With DFT (r2SCAN), we obtain for K$_4$LiTlO$_4$ (No. 23) a mass density of 4.00 g/cm^3, an energy above the convex hull of competing phases of 33 meV/atom and an atomization energy per atom of 3.17 eV atom⁻¹.
With r2SCAN+rVV10, we obtain for Ag2TeCl6 (P-31m) a cell volume per atom of 24.7 Å3/atom.
With DFT (r2SCAN), we obtain for LiSb(BO$_3$)$_2$ (No. 163) a mass density of 4.19 g/cm^3, an energy above the convex hull of competing phases of 16 meV/atom and an atomization energy per atom of 5.55 eV atom⁻¹.
With DFT (r2SCAN), we obtain for ScMnGa (No. 189) a max. atomic moment of 3.79 Bohr magnetons, a saturation magnetic polarisation J$_s$ of 0.00 T, an unsigned degree of spin polarisation at E$_F$ of 0.0 % and a FM stabilisation energy against the most favourable competing order of -112 meV per magnetic atom.
In the lab, CoV2O6 (C2/m) shows an ordered moment of 4.77 μB (for Co, 4 K, neutron powder diffraction). In the lab, CoV2O6 (P-1) shows a saturation moment per atom of 0.3222 μB (powder, in a saturating field, 2 K, magnetisation isotherm). With r2SCAN+U, we obtain for CoV$_2$O$_6$ (No. 5) a max. atomic moment of 2.48 Bohr magnetons, a saturation magnetic polarisation J$_s$ of 0.00 T and a FM stabilisation energy against the most favourable competing order of -2.5 meV per magnetic atom.
With DFT (r2SCAN), we obtain for LiMn$_2$BO$_4$ (No. 7) a net spin moment of 0.00 Bohr magnetons per atom.
Calculations on Fr2NbOF5 (I4mm) with r2SCAN+rVV10 yield a calculated E$_g$ of 4.98 eV.
With r2SCAN+rVV10, we obtain for CsCrICl$_2$ (No. 62) a calculated lowest direct bandgap of 0.93 eV.
Calculations on LiY3Br4 (P21/m) with r2SCAN+D4 yield an E$_f$ of -1.50 eV atom⁻¹.
Measurements on Si3N4 (P63/m) find a formation enthalpy of -828 kJ/mol (powder, 298.15 K, fluorine combustion calorimetry). Calculations on β-Si$_3$N$_4$ with DFT (r2SCAN) yield an E$_f$ of -1.28 eV atom⁻¹.
Measurements on KCoO2 (tetragonal, P4/nmm) find a density of 3.65 g/cm³ (powder, directly measured, not X-ray density). Calculations on KCoO$_2$ (No. 122) with r2SCAN+U yield a mass density of 3.45 g/cm^3 and an energy above the convex hull of competing phases of 45 meV/atom.
Calculations on Pm$_2$Bi$_4$O$_9$ (No. 12) with DFT (r2SCAN) yield a mass density of 9.13 g/cm^3.
With DFT (r2SCAN), we obtain for Mg4CdSeS4 (I-4) a cell volume per atom of 23.9 Å3/atom.
Calculations on CaMgScF7 (Imma) with DFT (r2SCAN) yield a mass density of 2.85 g/cm^3 and an atomization energy per atom of 5.44 eV atom⁻¹.
With r2SCAN+rVV10, we obtain for Nd3Cu3As4 (I-43d) a K$_0$ of 93 GPa.
Calculations on V$_2$O$_3$F$_4$ (No. 46) with r2SCAN+U yield a cell volume per atom of 13.6 Å3/atom.
With DFT (r2SCAN), we obtain for ZnIr$_2$Te$_2$Se$_2$ (No. 109) a cell volume per atom of 23.0 Å3/atom.
With r2SCAN+rVV10, we obtain for Cs$_2$KCuF$_6$ double perovskite a mass density of 4.59 g/cm^3, an energy above the convex hull of competing phases of -50 meV/atom and an atomization energy per atom of 3.85 eV atom⁻¹.
Calculations on Hg$_2$NiWO$_6$ (No. 146) with r2SCAN+U yield a cell volume per atom of 14.3 Å3/atom.
When CaSO4 (P6222) is measured, the density is 2.61 g/cm³ (soluble anhydrite, 298 K). When CaSO4 (Cmcm) is measured, the cohesive energy is 2887.8 kJ/mol (298.15 K, enthalpy of atomisation at 298 K). With DFT-PBE, we obtain for soluble anhydrite (CaSO$_4$) (No. 180) a mass density of 2.47 g/cm^3, an energy above the convex hull of competing phases of 3 meV/atom and an atomization energy per atom of 5.09 eV atom⁻¹.
With DFT-PBE, we obtain for YHTe (P63/mmc) an E$_f$ of -1.12 eV atom⁻¹.
Calculations on Ce3Pt2Sn3 (Cmcm) with DFT (r2SCAN) yield a net spin moment of 0.00 Bohr magnetons per atom.
With DFT (r2SCAN), we obtain for CeCo₃B₂ (P6/mmm) a shear elastic modulus of 125 GPa and a Young's modulus of elasticity of 311 GPa.
In experiments on CrCl3 (hexagonal), the ordered moment is 2.7 μB (for Cr, neutron diffraction). In experiments on CrCl3 (phase not stated), the saturation magnetisation is 0.388 T (1.5 K). With DFT-PBE, we obtain for CrCl3 (Pm-3m) a max. atomic moment of 2.58 Bohr magnetons, a saturation magnetic polarisation J$_s$ of 0.00 T and a FM stabilisation energy against the most favourable competing order of -85.6 meV per magnetic atom.
Calculations on NaMnO$_4$ (No. 12) with DFT-PBE yield a cell volume per atom of 23.2 Å3/atom.
With hybrid DFT (HSE06), we obtain for Li2Si2O5 (C2) a calculated E$_g$ of 6.69 eV.
Calculations on LiInP$_2$Se$_6$ (No. 163) (gap: G0W0, wavelength: 475, thickness: 500) with an independent-particle absorption spectrum (r2SCAN+rVV10, shifted to G0W0's gap) yield a calculated optical absorption edge minus bandgap of 0.65 eV, an optical constant n at 475 nm of 3.02 and a 475 nm birefringence of 0.499.
With DFT (r2SCAN), we obtain for CrMnRuAl (No. 216) a mass density of 7.11 g/cm^3, an atomization energy per atom of 4.52 eV atom⁻¹ and a DOS at E$_F$ of 0.41 per eV per atom.
With DFT (r2SCAN), we obtain for Nb5Co9Ga3Ge2 (P-4) a max. atomic moment of 1.38 Bohr magnetons, a saturation magnetic polarisation J$_s$ of 0.41 T, an unsigned degree of spin polarisation at E$_F$ of 100 % and a FM stabilisation energy against the most favourable competing order of 74 meV per magnetic atom.
Calculations on As2TeSe2 (C2) with rev-vdW-DF2 yield a cell volume per atom of 27.2 Å3/atom.
Measurements on LiGaO2 (Pna21) find a band gap of 5.6 eV (powder, optical band gap). With hybrid DFT (HSE06), we obtain for α-LiGaO$_2$ a calculated lowest direct bandgap of 6.13 eV.
With DFT (r2SCAN), we obtain for Rb$_2$PdP$_2$ (No. 63) a net spin moment of 0.00 Bohr magnetons per atom.